Within MACE-MPA-0 (machine-learned potential), Y3Sb2S (space group P-3m1) is found to have an energy of formation of -1.41 eV per atom. Within hybrid DFT (HSE06), orthorhombic stannous selenide (space group Pnma) (shear strain of +4.5% between the [010] and [100] directions) is found to have a calculated band gap of 1.05 eV. As measured, unstrained SnSe (Pnma) has a band gap of 0.9 eV (approximate). Within DFT-LDA, chalcopyrite zinc silicon nitride is found to have a mean electron mass of 0.36 electron masses. Hf4IrAu (space group P4/mmm) (+2% uniaxial strain along [001]) was studied in hybrid DFT (HSE06), where its lowest optical phonon at the zone centre (negative if imaginary) equals 63.06 cm⁻¹. Ti3VC2N2 (space group R-3m) was studied in MS-B86bl, where its density of states within about 0.2 eV of the Fermi level equals 0.381 states/eV per atom. K2H2SSe (space group Pm) was studied in DFT (PBEsol), where its lowest optical phonon at the zone centre (negative if imaginary) equals 39.99 cm⁻¹, its mean electronic relative permittivity equals 3.145 and its long-wavelength refractive index (mean over directions) equals 1.773. HfVGa (space group Imma) was studied in hybrid DFT (HSE06), where its volume equals 16.5 Å³ per atom. Within hybrid DFT (HSE06), scandium orthovanadate (ScVO4) (space group Cmcm) is found to have a calculated smallest direct gap of 4.581 eV. In the lab, ScVO4 (I41/amd) shows an optical gap of 3.49 eV (77 K, lowest band of the luminescence excitation spectrum).